DFT results

[DFT-LDA] VMo₂Se₂Te₄ (space group P3m1) (remark: doubtful: it includes the strain energy of another functional's geometry): formation energy = -0.35 eV/atom
[GGA-PBEsol] Y₃CaLi₂S₆ (space group C2/m): bulk modulus = 62 GPa
[MACE-MPA-0 (machine-learned potential)] CrRhAu (space group P4/nmm) (remark: not the ground state): bulk modulus = 146 GPa
[r2SCAN meta-GGA] Cd₆S₃SeTe₂ (space group Cm) (remark: doubtful: it includes the strain energy of another functional's geometry): formation energy = -0.67 eV/atom
[r2SCAN meta-GGA] Al₅In₂P₃As₄ (space group R3m): formation energy = -0.56 eV/atom
[HSE06+D3] BI₃ (space group P6₃/m) (remark: doubtful: two programs disagree under rev-vdW-DF2): volume = 43.7 Å³/atom; vs lab value: volume = 38.96 Å³/atom (diffraction)
[r2SCAN+SOC] AlRu₄Nb₂Ti (space group R3m), R3m atomic arrangement with 50% mixed pairs (remark: doubtful: it includes the strain energy of another functional's geometry): energy relative to the R-3m order with 100% unlike pairs = 12.96 meV/atom
[DFT-LDA] Ti3NbRu2 (space group P4/mmm): formation energy = -0.51 eV/atom
[PET-OMat-S (machine-learned potential)] ZnCd₅STe₅ (space group Pmm2) (remark: without LO-TO splitting): highest zone-center phonon frequency = 225 cm-1
[LAK] PbNiLuLi (space group F-43m): volume = 18.1 Å³/atom
[HSE06 hybrid DFT] Ir₂VTiY (space group I-4m2): elastic constant C33 = 257.1 GPa, elastic constant C44 = 49.26 GPa, Poisson's ratio (Hill average) = 0.356, longitudinal speed of sound in a polycrystal = 4.902 km/s, transverse speed of sound in a polycrystal = 2.318 km/s, elastic Debye temperature = 294.5 K
[HSE06+D3(BJ)] C₅H₅BrClN (space group Pca2₁), at 1.5 GPa: calculated smallest direct gap = 4.004 eV, hole mass (harmonic mean over directions) = 3.234 m_e
[PBEsol+SOC] FeLuNO (space group P4/mmm): net magnetic moment = 0.97 μB/atom
[rMS-RPBEl] Al₅GaSbAs₅ (space group Pmm2): mean electron effective mass = 0.19 m_e
[r2SCAN meta-GGA] Hg₂Cs₂Te₃ (space group C2/m): volume = 43.3 Å³/atom
[OFR2] AgTa (space group P4/mmm): formation energy = 0.36 eV/atom
[SevenNet-l3i5 (machine-learned potential)] HgSn₄SeTe₄ (space group I4mm), +1.5% [110]/[001] shear strain: energy relative to the unstrained cell = -1.013 meV/atom, shear stress = 0.029 GPa
[PET-MAD-S 1.6 (machine-learned potential)] MgHg3Se2Te2 (space group Cmm2): volume = 31.9 Å³/atom
[GFN1-xTB (tight binding)] ordered Si₀.₅Sn₀.₅ (space group P3m1), -2.25% equibiaxial strain in (0001): volume = 26.8 Å³/atom
[r2SCAN meta-GGA] BaCaHf2O6 (space group P4/mmm) (remark: doubtful): hole mass (harmonic mean over directions) = 1.265 m_e
[GGA-PBEsol] In₅PdY₃ (space group P-62m): bulk modulus = 79 GPa
[MS-PBEl] FeRe₇ (space group Fm-3m), using the Mn₇Fe cell parameters: density of states within about 0.2 eV of the Fermi level = 0.576 states/eV per atom, largest spin moment on one atom = 0.000 μB
[AM05] Cu₂KRb₃As₂ (space group Pm), using the Rb₃KCu₂P₂ cell parameters (remark: doubtful): hole mass (harmonic mean over directions) = 1.810 m_e
[HSE06+D3] C₁₆H₁₁BrO (space group P2₁/c): volume = 10.6 Å³/atom; vs lab value: volume = 10.64 Å³/atom (153 K, diffraction)
[r2SCAN meta-GGA] Ag₃Mn₂Hf (space group P4/mmm): net magnetic moment = 0.00 μB/atom
[rVV10] C₆H₈Cl₆Cu₂N₄ (space group P-1), -2.4% equibiaxial strain in (001) (remark: not the ground state): largest spin moment on one atom = 0.519 μB, energy relative to the unstrained cell = 2.006 meV/atom, mean in-plane stress, positive in tension = -1.063 GPa
[rev-vdW-DF2] ScSb₃S₃Te₃ (space group Pm) (remark: doubtful: the gap is so narrow that the bands may be inverted): mean electron effective mass = 0.63 m_e
[MACE-MPA-0 (machine-learned potential)] Fe₆TiGe₆ (space group Immm): bulk modulus = 148 GPa
[GGA-PBEsol] Ga₂CuIr₂FeTi₂ (space group P-4m2), P-4m2 atomic arrangement with 67% mixed pairs: density of states within about 0.4 eV of the Fermi level = 0.471 states/eV per atom, energy relative to the P-4m2 order with 100% unlike pairs = 33.46 meV/atom
[TM] MgCd2Y3Au2Ag (space group Ama2): density of states within about 0.4 eV of the Fermi level = 0.679 states/eV per atom
[PET-MAD-S 1.6 (machine-learned potential)] MgGe₂ (space group P6/mmm): formation energy = 0.19 eV/atom
[DD-r2SCANH] CrCsS₂O₈ (space group P-3): largest spin moment on one atom = 2.882 μB